Computed values

| formula | space group | method | remark | highest-frequency Γ mode without LO–TO splitting [cm-1] | expt. |
|---|---|---|---|---|---|
| MnPtSbO6 | Pc | r2SCAN+U | without LO-TO splitting | 773 | - |
| Er2Y5Pd2Te2 | Imm2 | DFT-r2SCAN | without LO-TO splitting | 162 | - |
| K2TiF6 | P63mc | DFT-r2SCAN | without LO-TO splitting | 661 | K2TiF6 (trigonal, P-3m1): highest zone-centre phonon 614 cm⁻¹ (powder, Raman and INS) |
| Ag7CuF12 | R-3 | DFT-r2SCAN | has imaginary modes; without LO-TO splitting | 437 | - |
| Ba2Zn2As3 | C2/m | r2SCAN+rVV10 | without LO-TO splitting | 238 | - |
| Cu2ZnSnSe4 | I-42m | DFT-r2SCAN | without LO-TO splitting | 228 | Cu2ZnSnSe4 (I-4): highest zone-centre phonon 236 cm⁻¹ (powder, Raman) |
| Eu2Mg3H10 | C2/m | DFT-r2SCAN | has imaginary modes; without LO-TO splitting | 1592 | - |
| LaAuO | P4/nmm | DFT-r2SCAN | without LO-TO splitting | 437 | - |